Calculated properties

In the lab, PtO (P42/mmc) shows a formation enthalpy of -71.2 kJ/mol, or -0.369 eV/atom (298 K). We ran PBEsol on PtS-type PtO and found that its energy of formation is -0.28 eV per atom.
When Pb$_{2}$SSe (R$\bar{3}$m) is calculated with PBE, the energy of formation is -0.55 eV per atom.
When a free-standing 2D crystal of NbSe$_{2}$ is calculated with r²SCAN, the work function is 5.72 eV.
When Cd$_{3}$HgS$_{3}$Se (P3m1) is calculated with PET-OMat-S (machine-learned potential), the elastic constant C44 is 15.05 GPa, the Poisson's ratio (Hill average) is 0.348, the longitudinal speed of sound in a polycrystal is 3.655 km/s, the transverse speed of sound in a polycrystal is 1.764 km/s and the elastic Debye temperature is 196.2 K.
We ran PBE on NiCoFe$_{2}$B$_{4}$ (Pm) (+1% biaxial strain in the (001) plane) and found that its lattice constant a is 4.013 Å, its lattice constant b is 3.014 Å, its lattice constant c is 5.255 Å, its density is 7.123 g/cm³, its mean distance to the nearest neighbour is 1.966 Å and its shortest distance from Fe to its first shell of neighbours is 2.099 Å.
We ran LDA on alpha-MoB (-2.4% biaxial strain in the (001) plane) (remark: doubtful: the average over energy may be far from the value at the Fermi level itself, and can even change the other way) and found that its density of states within about 0.2 eV of the Fermi level is 0.319 states/eV per atom.
Experimentally, unstrained MnNaO2 (β, Pmmn) has a density of 4.2 g/cm³. When MnNaO$_{2}$ (P$\bar{1}$) (-2% biaxial strain in the (001) plane) is calculated with PBEsol, the lattice constant a is 2.775 Å, the lattice constant b is 3.114 Å, the lattice constant c is 5.565 Å, the density is 4.397 g/cm³, the mean distance to the nearest neighbour is 2.002 Å and the shortest distance from Na to its first shell of neighbours is 2.323 Å.
As measured, TaB2 (P6/mmm) has a shear modulus of 228 GPa (powder) and a Young's modulus of 551 GPa (powder). When hexagonal TaB$_{2}$ is calculated with PBEsol, the density of states within about 0.2 eV of the Fermi level is 0.320 states/eV per atom, the mean Fermi velocity is 8.923 10⁵ m/s, the shear modulus (Hill average) is 210.4 GPa, the Young's modulus (Hill average) is 517.6 GPa, the elastic constant C11 is 620.5 GPa and the elastic constant C12 is 159.8 GPa.